| Compound | Symmetry | Method | Remark | Result | observed |
|---|---|---|---|---|---|
| lithium hexatitanate (Li$_2$Ti$_6$O$_{13}$) | #12 | DFT-HSE06 | - | computed band gap 4.69 eV | band gap 3.52 eV (powder) |
| germanium antimonide (GeSb) | #164 | r2SCAN+rVV10 | - | net magnetic moment 0.00 μB per atom | - |
| Cd$_2$(AsO$_4$)F | #15 | an independent-particle absorption spectrum (r2SCAN, shifted to HSE06's gap) | - | birefringence at 589 nm 0.021; refractive index at 589 nm 1.78; computed height of the onset of absorption above the band gap 0.76 eV | - |
| NaBiO$_2$ (sodium bismuth oxide) | #15 | r2SCAN+D3 | - | formation energy -1.53 eV per atom | - |
| LiInSe2 | Pna21 | DFT-r2SCAN | - | volume 26.4 Å³ per atom | - |
| Ca2PdH5 | Immm | r2SCAN+rVV10 | - | volume 10.9 Å³ per atom | - |
| ThAlGeSi | #63 | DFT-r2SCAN | - | volume 20.0 Å³ per atom | - |
| Nb2MoAsTe3 | P21/m | r2SCAN+rVV10 | - | density 7.50 g/cm³; energy above competing phases 67 meV/atom; cohesive energy 4.78 eV/atom; states at Fermi level 0.47 per eV per atom | - |
| CaRh$_2$Si$_2$ (calcium rhodium silicide) | #139 | PBEsol, harmonic | - | lowest optical phonon at Γ (negative if imaginary) by PBEsol 174 cm⁻¹; highest phonon at Γ without the LO shift by PBEsol 423 cm⁻¹; lowest phonon among the waves that double the cell (negative if imaginary) by PBEsol 86 cm⁻¹; most imaginary phonon (negative, or 0 if there is none) by PBEsol 0 cm⁻¹; top of the phonon spectrum by PBEsol 423 cm⁻¹; mean phonon frequency by PBEsol 239 cm⁻¹ | - |
| BaMg$_2$SnGe (barium magnesium tin germanide) | #107 | DFT-r2SCAN | - | volume 27.1 Å³ per atom | - |
| Sc3Rh2Ir | P-3m1 | DFT-r2SCAN | - | resistivity at 300 K 4.1 μΩ cm | - |
| LiMoO$_3$ (lithium molybdenum oxide) | #62 | DFT-r2SCAN | - | volume 10.2 Å³ per atom | - |
| Cu$_2$SeS | #115 | DFT-r2SCAN | - | volume 18.6 Å³ per atom | - |
| ZrBrCl | C2/m | DFT-r2SCAN | - | density 4.50 g/cm³; energy above competing phases 15 meV/atom; cohesive energy 4.49 eV/atom | - |
| Cs$_2$Hg$_3$S$_4$ (cesium mercury sulfide) | #72 | r2SCAN+rVV10 | - | change of the mean refractive index with pressure 28.59 10⁻³ per GPa; largest stress-optic coefficient 39.29 per TPa; largest acousto-optic figure of merit for longitudinal sound 63.8 10⁻¹⁵ s³/kg; largest Brillouin figure n⁷p²/ρv 884.2 10⁻⁹ m² s/kg | - |
| TbTl intermetallic | #123 | DFT-r2SCAN | 4f moments left out; the magnetic order is undecided | largest atomic moment 0.16 μB; magnetisation 0.05 T; size of the spin polarisation at Fermi level 28 %; lead of parallel spins over the best other order 2 meV per magnetic atom | - |